Simulation summary

Task: estimate the vdW-DF-cx result for KCO2H (Cmcm, #63).
Answer: atomic volume 14 Å^3/atom

Task: estimate the PBEsol+DMFT result for PtAlNi (P3m1).
Answer: largest persistent d-electron local moment in the paramagnet 0.226 μ_B, largest instantaneous d-shell moment m_inst 1.006 μ_B and effective mass enhancement 1.372

Q: What does GGA-PBEsol give for V2LuLaO8 (I-4m2, #119) (under biaxial strain of -1.6% in the (100) plane)?
A: The theoretical bandgap energy is 2.9 eV.

Task: estimate the SevenNet-0+D3(BJ) (machine-learned potential) result for KAg2PCl6 (R3) (remark: doubtful: it relaxed to a cell whose proportions differ from the given one's by over 8%).
Answer: VRH shear modulus G 1.63 GPa, VRH Young's modulus 4.60 GPa, second-order elastic constant C11 13.70 GPa, second-order elastic constant C12 8.58 GPa, second-order elastic constant C13 5.48 GPa and second-order elastic constant C33 11.49 GPa

Task: estimate the rVV10 result for C17H22B10 (P-1) (at 6 GPa) (remark: doubtful: the cell isn't fully relaxed).
Answer: atomic volume 7 Å^3/atom
In experiments on C17H22B10 (P-1) at ambient pressure, the volume is 9.63 Å³/atom (293 K, diffraction).

Task: estimate the PET-OMat-S (machine-learned potential) result for SnCoAg2S4 (I-4, #82).
Answer: Debye temperature from elastic wave velocities 239.4 K

Task: estimate the r²SCAN result for Nb2Zr2Ge3 (C2/m, #12) (under biaxial strain of +1.5% in the (001) plane).
Answer: cell parameter a 10.82 angstrom, cell length b 3.733 angstrom, cell length c 7.112 angstrom, mass density 7.373 g/cm3, mean nearest-neighbour (NN) spacing 2.700 angstrom and smallest first-neighbour distance of germanium 2.646 angstrom

Q: What does r²SCAN give for Ca2In6SiGe (Amm2)?
A: The near-Fermi-level density of states (DOS, window half-width ≈ 0.2 eV) is 0.307 states/eV per atom.

Task: estimate the SOGGA11 result for VMo3S8 (P-6m2, #187) (under 3 GPa).
Answer: magnetic moment per atom 0.0 μB per atom

Task: estimate the r²SCAN result for Hf4N3 (R-3m) (-1.5% biaxial strain in the (0001) plane).
Answer: ε⊥ (normal to the (0001) plane) 0.944 %

Task: estimate the GFN1-xTB (tight binding) result for ordered Ge2.5Si2.5C (Cm, #8) ([010] axis strained uniaxially by +0.8%).
Answer: near-Fermi-level density of states (DOS, window half-width ≈ 0.4 eV) 0.159 states/eV per atom

Task: estimate the GGA-PBEsol result for MgGe2 (R-3m).
Answer: second-order elastic constant C13 36.62 GPa, second-order elastic constant C33 87.67 GPa, second-order elastic constant C44 23.55 GPa, Poisson's ratio from the Hill-averaged bulk and shear moduli 0.282, polycrystalline longitudinal elastic wave velocity vl 4.550 km/s and speed of sound (shear waves, polycrystal) 2.507 km/s